First-principles data

r²SCAN predicts that antiperovskite Ca3PbO (space group Pm-3m, cubic) has a lattice constant a of 4.846 Å, a density of 5.011 g/cm³ and a mean distance to the nearest neighbour of 2.624 Å. Experimentally, it has a = 4.85 Å (single crystal, 295 K, single-crystal X-ray diffraction).

MACE-MPA-0 (machine-learned potential) predicts that rhombohedral silver gallium oxide (space group R3m, rhombohedral) has a formation energy of -1.3 eV per atom.

GGA-PBEsol predicts that tetragonal Ba2RuTaO6 (space group P4/mmm, tetragonal) has a volume of 13 Å³ per atom.

r²SCAN+rVV10 gives trigonal ordered WZrS2.5Se1.5 (space group P3m1, trigonal) (remark: doubtful: it includes the strain energy of another functional's geometry) a formation energy of -1.1 eV per atom.